Simulation summary

Compound, Space group, System, measured, Theory, Remark, Result
Sc4S3Se3, -, "Pb substitutional on Sc (next to 4 S and 2 Se) in a sheet, on 1 of 8 sublattice sites", -, MACE-MPA-0 (machine-learned potential), -, substitution energy 3.51 eV
KAg3Se2, "C2/m, no. 12", "neutral vacancy on the Ag sublattice (next to 7 Ag and 3 Se), 36-atom cell, chemical potentials of the pure elements", -, vdW-DF-C09, doubtful: it includes the strain energy of another functional's geometry, formation energy E_f 0.99 eV
orthorhombic sodium tantalate, "Pnma, no. 62", "(001) slab, 10.9 Å slab", -, GGA-PBEsol, -, IP 6.35 eV
Ge5STe4, "Cm, no. 8", "(010) slab, 8.1 Å slab", -, MACE-MPA-0 (machine-learned potential), -, surface energy per unit area 0.20 J m⁻²
zinc-blende indium phosphide, "F-43m, no. 216", "(110) slab, 8.3 Å slab", "ionisation energy 5.85 eV ((110) face, photoemission)", GGA-PBEsol, -, IP 5.24 eV
GeSi7, "R3m, no. 160", "Sb substitutional on Ge, on 1 of 4 sublattice sites", -, GGA-PBEsol, doubtful, c lattice constant 37.88 Å
FeB-type lanthanum monosilicide, -, "neutral vacancy on the Si sublattice, 32-atom cell, Si-rich growth conditions", -, GGA-PBEsol, -, formation energy E_f 2.32 eV
wolframite-type scandium tantalate, -, "(001) slab, 10.2 Å slab", -, GGA-PBEsol, -, surface energy per unit area 1.44 J m⁻²
Al2CTe, R3m, "(11-20) surface, 9.1 Å film", -, GGA-PBEsol, -, IP 4.45 eV
Ge5C, "P-1, no. 2", "neutral vacancy on the Ge sublattice (site 4 of 5), simulation box of 24 atoms", -, r2SCAN meta-GGA, -, "near-Fermi-level density of states (DOS, window half-width ≈ 0.4 eV) 0.238 states/eV per atom"
gallium bismuthide (GaBi), -, "(110) film, about 11 Å thick, with antimony in place of the outermost bismuth", -, PBE+D3(BJ), -, IP 4.15 eV
Mg2GaAl3O8, "P1, no. 1", "neutral Ga-on-Al antisite (site 2 of 3), 28-atom cell, chemical potentials of the pure elements", -, MACE-MPA-0+D3(BJ) (machine-learned potential), -, formation energy E_f 3.23 eV
InGaPAs, -, "(11-20) film, thickness: approx. 8 Å, indexing: ordered cell, substitution: Sb for outermost As", -, GGA-PBEsol, -, IP 5.03 eV
CuNi3I8, C2/m, "sheet, 2 layers", -, DFT-LDA, -, net magnetic moment μ 0.43 μ_B/atom
NbWSe3S, "Cm, no. 8", -, -, PBE+D3(BJ), -, volume 19.7 Å³/atom
Hf2TiS6, "C2/m, no. 12", "sheet, 2L", -, GGA-PBE, -, electron affinity 5.61 eV
B1 indium nitride, -, "(001) slab, 20.9 Å slab", -, GGA-PBEsol, doubtful, E_vac − EF 4.30 eV
InAlSb2, "P3m1, no. 156", "(11-20) slab, 4.5 Å slab", -, HSE06@PBE, -, calculated smallest direct gap 1.988 eV
Sc2InAlO6, R3, "Mo substituting for In, 1 in 4", -, GGA-PBE, -, substitution energy 0.43 eV
brookite (titanium dioxide), -, "(010) slab, 13.8 Å slab", TiO2 (phase not stated): ionisation energy 7.3 eV, GGA-PBEsol, -, IP 7.78 eV
Fe2CoNi, "Pmmm, no. 47", -, -, EAM (force field), -, lowest ω_opt(Γ) (< 0 if imaginary) 84.33 cm^-1
η-AuSn4, "Ccce, no. 68", "(001) slab, 13.1 Å slab", -, GGA-PBEsol, -, E_vac − EF 4.21 eV
CoFe, "Pm-3m, no. 221", "(110) slab, 11.9 Å slab", -, GGA-PBEsol, -, average nearest-neighbor distance ⟨dNN⟩ 2.390 Å; film thickness measured between the outermost atomic centers 9.971 Å; minimum nearest-neighbour distance 2.324 Å
monoclinic ZrO2, P21/c, "(010) surface, 7.9 Å film", "ZrO2 (monoclinic, P21/c): mean surface energy 1.9 J/m² (surface enthalpy, derived from calorimetric data)", GGA-PBE, -, surface energy per unit area 2.17 J m⁻²